[GFN1-xTB (tight binding)] anatase (TiO2), uniaxially strained by -1% along [100]: theoretical min. direct gap = 1.747 eV [experimental value: unstrained TiO2 (anatase, I41/amd): smallest direct gap 3.5 eV]
[r2SCAN0+SOC] tetragonal AuTaF6 [P42/mcm], at the lattice parameters of AgTaF6: theoretical min. direct gap = 4.256 eV
[mTASK] ScPb2TaO6 [I4/m]: theoretical min. direct gap = 3.979 eV
[DFT (LDA)] tetragonal LiO2I [P42/ncm]: theoretical min. direct gap = 0.692 eV
[DD-RSH-CAM] rhombohedral Y2PtZnO6 [R-3]: theoretical min. direct gap = 4.793 eV
[DFT-PBEsol] PbPtO3 [Cmcm]: theoretical min. direct gap = 0.671 eV
[DFT-HSE06] tetragonal La2P4O8BrCl [I4/mmm]: theoretical min. direct gap = 1.174 eV
[DFT-HSE06] Ga2Al3AsSb4 [Cm]: theoretical min. direct gap = 1.127 eV
[DFT-HSE06] monoclinic C12H28NiP2Se4 [P21/c], P = 6 GPa: theoretical min. direct gap = 3.004 eV
[DFT-HSE06] Sr3Cu2Zn2As4 [P-3m1], +2.4% biaxial strain in the (0001) plane (remark: doubtful): theoretical min. direct gap = 0.383 eV
[B3LYP] Li4CuCl5 [R3m]: theoretical min. direct gap = 4.003 eV
[HSE12s] monoclinic AlGaNb2O8 [Cm], uniaxially strained by +1% along [001]: theoretical min. direct gap = 5.612 eV
[rVV10] monoclinic CBr3F3Ge [C2/m], at the lattice parameters of CCl3F3Ge: theoretical min. direct gap = 2.669 eV
[GW (G0W0 from r2SCAN)] tetragonal MgNa2SnS4 [P-42m]: theoretical min. direct gap = 3.643 eV
[HSE06+D3(BJ)] rhombohedral TiNBr [R-3m]: theoretical min. direct gap = 2.289 eV
[r2SCAN+D4] triclinic C4H4Br2 [P-1]: theoretical min. direct gap = 3.196 eV
[DFT-HSE06] orthorhombic Pb2Zn2S3Te [Amm2], P = 2 GPa: theoretical min. direct gap = 1.671 eV
[DFT-PBEsol] tetragonal YbH4N2 [I41/amd] (remark: 4f levels left out): theoretical min. direct gap = 2.453 eV
[evGW0@r2SCAN] orthorhombic ordered Ba0.25Sr0.75O2 [Pmm2], sheared by +2.25% between the [001] and [100] axes: theoretical min. direct gap = 5.825 eV, median of the optical transition energies = 12.92 eV
[HSE12] rhombohedral Sb2In2Se3Te3 [R3m]: theoretical min. direct gap = 0.673 eV
[GW (G0W0 from HSE06)] cubic TiSiO4 [F-43m]: theoretical min. direct gap = 7.871 eV
[rVV10] monoclinic C4H11NO2 [P21/c], P = 1.5 GPa: theoretical min. direct gap = 5.213 eV
[TASK] Ag2SnSe3 [Cmc21]: theoretical min. direct gap = 0.424 eV
[DFT-HSE06] orthorhombic ScCuHfSe4 [Imma]: theoretical min. direct gap = 0.597 eV
[DFT-HSE06] hexagonal AuBiO2 [P63/mmc]: theoretical min. direct gap = 2.639 eV
[SCC-DFTB+LJ (tight binding)] triclinic C50H60N4S2 [P-1], P = 2 GPa: theoretical min. direct gap = 0.801 eV
[DFT-HSE06] tetragonal Be2HgZn2Te5 [I-4m2]: theoretical min. direct gap = 2.048 eV
[DFT-HSE06] greenockite (CdS): theoretical min. direct gap = 2.197 eV [experimental value: band gap 2.53 eV (298 K)]
[DFT-HSE06] KLaHf2O6 [P4/mmm], on the lattice of KLaTi2O6: theoretical min. direct gap = 5.257 eV
[TASK] cubic KTaN2 [Fd-3m]: theoretical min. direct gap = 2.971 eV [experimental value: KTaN2 (Pbca): band gap 2.5 eV (powder, diffuse reflectance)]
[DFT-HSE06] rhombohedral Pb4SnSe2Te3 [R3m], P = 1 GPa: theoretical min. direct gap = 0.687 eV
[DFT-HSE06] tetragonal B7NP6 [I-4m2]: theoretical min. direct gap = 1.320 eV